Computed values

Q: What does r²SCAN+SOC give for SrCaPd2In4Si2 (space group C2)?
A: The density of states within about 0.2 eV of the Fermi level is 0.261 states/eV per atom.

Q: What does mBJ give for 4H-ZnS?
A: The onset of strong absorption (10 per μm) is 4.979 eV, the reflectance at 589 nm is 14.23 %, the refractive index at 589 nm is 2.211, the extinction coefficient at 589 nm is 0.000, the refractive index at 193 nm is 2.994 and the extinction coefficient at 193 nm is 1.135.
As measured, ZnS (phase not stated) has a refractive index of 2.3 (approximate).

Task: estimate the PBEsol result for BaSnO3 (space group R-3m).
Answer: bulk modulus 101 GPa
Experimentally, BaSnO3 (Pm-3m) has a bulk modulus of 145.8 GPa (polycrystal, 95% dense, ultrasonic pulse-echo).

Task: estimate the BEEF-vdW result for Pb2Cd5SeTe6 (space group R3m) (with the lattice vectors of Pb2Ge5SeTe6).
Answer: density of states within about 0.4 eV of the Fermi level 0.295 states/eV per atom

Q: What does HSE12s give for C8H6N2S6 (space group P21/c) (at a pressure of 2 GPa)?
A: The calculated smallest direct gap is 1.160 eV.

Q: What does r2SCAN give for MgIn7La4Pt2Li2 (space group P1) ((001) biaxial strain, ε = -1.5%)?
A: The strain normal to the (001) plane is 1.321 %.

Task: estimate the HSE06 result for K4Au2PBi (space group Amm2) (-1% uniaxial deformation along [100]).
Answer: calculated smallest direct gap 1.577 eV, hole mass (harmonic mean over directions) 1.129 m_e, energy relative to the unstrained cell 0.129 meV/atom and uniaxial stress, positive in tension -0.101 GPa

Q: What does MACE-MPA-0 (machine-learned potential) give for In2GaAlSb4 (space group Amm2)?
A: The formation energy is -0.14 eV per atom.

Task: estimate the r2SCAN result for In6GaP4As3 (space group R3m).
Answer: mean electron effective mass 0.04 electron masses

Q: What does HSE06 give for NaZrPO5 (space group C2/c)?
A: The calculated band gap is 5.90 eV.

Q: What does optB88-vdW give for Nb3Mn5Co3Zn (space group P3m1) (+1.5% uniaxial deformation along [0001])?
A: The density of states within about 0.4 eV of the Fermi level is 1.192 states/eV per atom, the spin polarisation near the Fermi level is -3.47 % and the largest spin moment on one atom is 0.693 μB.

Task: estimate the LAK result for ZrHfN2 (space group P3m1) (remark: doubtful: it includes the strain energy of another functional's geometry).
Answer: formation energy -1.82 eV per atom

Q: What does r2SCAN give for AuIn2BiSe2 (space group I-4m2)?
A: The density of states within about 0.2 eV of the Fermi level is 0.085 states/eV per atom.

Q: What does LDA (VWN) give for MnCoSi (space group P-62m)?
A: The net magnetic moment is 1.03 μB per atom.

Task: estimate the r²SCAN+D3(BJ) result for HfSHCl (space group R3m).
Answer: mean electron effective mass 0.83 electron masses

Task: estimate the MACE-MPA-0 (machine-learned potential) result for Sc2Zr2Se3S3 (space group Pm).
Answer: bulk modulus 35 GPa

Q: What does TASK give for full-Heusler MnCo2Al ((001) biaxial strain, ε = +0.75%)?
A: The density of states within about 0.2 eV of the Fermi level is 0.685 states/eV per atom, the mean Fermi velocity is 3.183 10⁵ m/s, the spin polarisation near the Fermi level is -36.77 % and the largest spin moment on one atom is 3.302 μB.

Task: estimate the revTPSS result for CeLaCd3Pb3 (space group P-4m2) ((100) biaxial strain, ε = +2.4%).
Answer: density of states within about 0.2 eV of the Fermi level 1.236 states/eV per atom

Q: What does PET-OMAD-S (machine-learned potential) give for Ti8InC4 (space group I4/m)?
A: The lowest optical phonon at the zone centre (negative if imaginary) is 82.74 cm⁻¹.

Task: estimate the SCAN result for RbMgCrBr6 (space group P312).
Answer: largest spin moment on one atom 2.776 μB

Task: estimate the r2SCAN result for Zr2PdNiCu2In2 (space group P-4m2).
Answer: calculated band gap 0.00 eV

Task: estimate the DD-PBE0 result for NaSrGeNbO6 (space group F-43m) (on the lattice of NaSrSnNbO6).
Answer: calculated band gap 4.20 eV

Task: estimate the PBEsol result for RbAuSe (space group Cmcm) (+1% biaxial strain in the (001) plane).
Answer: energy relative to the unstrained cell 0.492 meV/atom and mean in-plane stress, positive in tension 0.264 GPa

Q: What does r2SCAN give for TaCo6Cu (space group P4/mmm) (uniaxial [001] strain of +3%, laterally clamped)?
A: The net magnetic moment is 0.95 μB per atom.